Computed values

A phosphorus-on-carbon substitution (PC) (next to 3 Mo and 3 Nb) in hexagonal Nb2Mo2AlC3 (niobium molybdenum aluminum carbide) in P63/mmc (4.17% P-doped) was studied in r2SCAN, where its a equals 3.137 Å, its unit-cell edge length c equals 23.71 Å, its doped-site bond distance d_avg, averaged over the 6 nearest neighbours equals 2.365 Å and its volume change per atom equals 1.214 %.
Within PBEsol, a (11-20)-oriented surface of rhombohedral CaHgBr2 (calcium mercury bromide) in R-3m (18.7 Å thick layer) (remark: doubtful: the cells may differ in a second way, such as a distortion that only some of them made, so their differences needn't come from the stated change) is found to have an E_vac − E_VBM of 4.4 eV.
Within HLE17, a (100)-oriented surface of orthorhombic Si2GeSn in Ama2 (d_slab = 12.1 Å, hydrogen termination) is found to have an E_vac − E_VBM of 5.8 eV.
Within B3LYP, a tellurium-on-sulfur substitution (TeS) (site 1 of 8) in monoclinic Cd3ZnS4 (cadmium zinc sulfide) in Pm (6.25% Te-doped) is found to have a calculated widest DOS gap near the Fermi level E_F of 2.047 eV and a calculated ε(lowest unoccupied) − ε(highest occupied) of 2.047 eV.
A neutral bismuth vacancy defect (VBi) (site 3 of 3) in monoclinic Sc3Bi2Se (scandium bismuth selenide) in C2/m (supercell of 36 atoms) was studied in HSE06, where its electronic density of states near the Fermi level (within about 0.4 eV) equals 0.384 states/eV per atom.
rhombohedral intermetallic Ti3Mo2 in R-3m was studied in r2SCAN, where its ΔH_f equals -0.1 eV/atom.
monoclinic intermetallic Co6Cu in C2/m was studied in PBEsol, where its atomic volume equals 11 Å³ per atom.
Within GFN1-xTB (tight binding), a neutral selenium vacancy defect (VSe) (site 3 of 3) in orthorhombic W3NbS2Se6 in Imm2 (supercell of 24 atoms) is found to have an electronic density of states near the Fermi level (within about 0.4 eV) of 0.347 states/eV per atom.
Within r2SCAN, an iron-on-nickel substitution (FeNi) (5-fold site) in orthorhombic Sr2MnNi3Ge4 (strontium manganese nickel germanide) in C222 (site fraction 1/9) is found to have an a of 5.977 Å, a lattice parameter b of 5.978 Å, a unit-cell edge length c of 10.11 Å, a doped-site bond distance d_avg, averaged over the 5 nearest neighbours of 2.501 Å and a volume change per atom of 0.882 %.
Within r2SCAN, a lutetium-on-calcium substitution (LuCa) in cubic intermetallic CaAuBi in F-43m (site fraction 1/8) is found to have an electronic density of states near the Fermi level (within about 0.4 eV) of 0.217 states/eV per atom.
A (11-20)-oriented surface of hexagonal CaZnGe (calcium zinc germanide) in P-6m2 (4.2 Å thick layer) was studied in PBEsol, where its average distance from each atom to its closest neighbor equals 2.589 Å, its geometric slab thickness excluding atomic radii equals 2.139 Å and its shortest interatomic distance equals 2.392 Å.
The (100) surface of Pb2SeTe in Pmn21 (6.8 Å film) was studied in HSE06, where its calculated direct gap E_g,dir equals 1.376 eV. As measured, bulk PbSe0.5Te0.5 (alloy, Fm-3m) has a band gap of 0.3 eV (300 K, optical gap).
Within rev-vdW-DF2, rhombohedral Hf3TiSe8 (hafnium titanium selenide) in R-3m is found to have an electronic density of states near the Fermi level (within about 0.4 eV) of 0.200 states/eV per atom.
A (110) slab of intermetallic MnFe2PdNi2 (approx. thickness 7 Å, Pt instead of the outermost Mn) was studied in r2SCAN, where its electronic density of states near the Fermi level (within about 0.2 eV) equals 0.698 states/eV per atom, its DOS spin polarization near E_F equals -57.58 % and its largest atomic spin magnetic moment equals 3.983 μB.
A cadmium-on-zinc substitution (CdZn) in monoclinic Zn2Si3O8 in C2/m (site fraction 1/6) was studied in AM05 (remark: doubtful: it includes the strain energy of another functional's geometry), where its substitutional energy equals 1.6 eV.
Within LDA+U, tetragonal Co2PdCuO (cobalt palladium copper oxide) in P4/mmm is found to have a net magnetization of 0.6 μ_B/atom.